| Formula | Symmetry | Case | Functional | Result | experimental value |
|---|---|---|---|---|---|
| TaMo3S8 | P-6m2 | +1.5% biaxial strain in the (0001) plane | PBE+D3(BJ) | a 3.235 Å; lattice parameter c 23.92 Å; crystal density 5.554 g cm⁻³; mean nearest-neighbour distance 2.427 Å; minimum distance from Mo to its nearest neighbors 2.418 Å; distance from Mo to its farthest first-shell neighbor 2.419 Å | - |
| ScAlN2 | P-6m2 | - | GGA-PBE | a 3.541 Å; lattice parameter c 4.376 Å; crystal density 3.492 g cm⁻³; mean nearest-neighbour distance 2.045 Å | - |
| ReSTe | R3m | at 1.5 GPa | PBE+D3(BJ) | a 3.212 Å; lattice parameter c 19.34 Å; crystal density 9.968 g cm⁻³; mean nearest-neighbour distance 2.492 Å; minimum distance from S to its nearest neighbors 2.349 Å; distance from S to its farthest first-shell neighbor 2.349 Å | - |
| ReTe2 | Pa-3 | - | GGA-PBEsol | a 6.462 Å; crystal density 10.87 g cm⁻³; mean nearest-neighbour distance 2.663 Å | ReTe2 (orthorhombic, Pbca): density = 9.712 g/cm³ (calculated from lattice constants) |
| BaPbSn2O6 | Pmm2 | - | GGA-PBE | a 4.176 Å; length of lattice vector b 8.329 Å; lattice parameter c 4.175 Å; crystal density 7.752 g cm⁻³; mean nearest-neighbour distance 2.207 Å; minimum distance from Ba to its nearest neighbors 2.904 Å | - |
| NbCoB2 | Pnma | - | GGA-PBE | a 5.969 Å; length of lattice vector b 3.158 Å; lattice parameter c 8.197 Å | a = 6.057, b = 3.127, c = 8.215 Å (diffraction, on the paper's own axes) |
| LuYNi2In | Amm2 | +2% biaxial strain in the (100) plane | GGA-PBEsol | a 3.512 Å; length of lattice vector b 3.899 Å; lattice parameter c 14.25 Å; crystal density 8.441 g cm⁻³; mean nearest-neighbour distance 2.627 Å; minimum distance from Lu to its nearest neighbors 2.743 Å | - |
| MnCo7 | Cmm2 | +3% uniaxial strain along [100] | GGA-PBE | a 5.116 Å; length of lattice vector b 8.150 Å; lattice parameter c 4.268 Å; crystal density 8.724 g cm⁻³; mean nearest-neighbour distance 2.467 Å; minimum distance from Mn to its nearest neighbors 2.480 Å | - |
| Mg2Zn3S4Se | R3m | +1.5% biaxial strain in the (0001) plane | GGA-PBEsol | a 3.970 Å; lattice parameter c 47.39 Å; crystal density 3.481 g cm⁻³; mean nearest-neighbour distance 2.364 Å; minimum distance from Mg to its nearest neighbors 2.422 Å; distance from Mg to its farthest first-shell neighbor 2.581 Å | - |
| Na2TaNbO6 | R3 | +0.75% biaxial strain in the (0001) plane | GGA-PBE | a 5.423 Å; lattice parameter c 15.85 Å; crystal density 5.132 g cm⁻³; mean nearest-neighbour distance 2.015 Å; minimum distance from Na to its nearest neighbors 2.399 Å; distance from Na to its farthest first-shell neighbor 2.537 Å | - |
| TaVS5 | I4mm | at 1 GPa | GGA-PBEsol | a 6.241 Å; lattice parameter c 10.91 Å; crystal density 3.064 g cm⁻³; mean nearest-neighbour distance 2.198 Å; minimum distance from V to its nearest neighbors 2.144 Å; distance from V to its farthest first-shell neighbor 2.215 Å | - |
| AlNbO4 | P-4m2 | at 8 GPa | GGA-PBE | a 3.371 Å; lattice parameter c 5.099 Å; crystal density 5.271 g cm⁻³; mean nearest-neighbour distance 1.898 Å; mean bond length between the Al site and its 4 nearest neighbours 1.896 Å | - |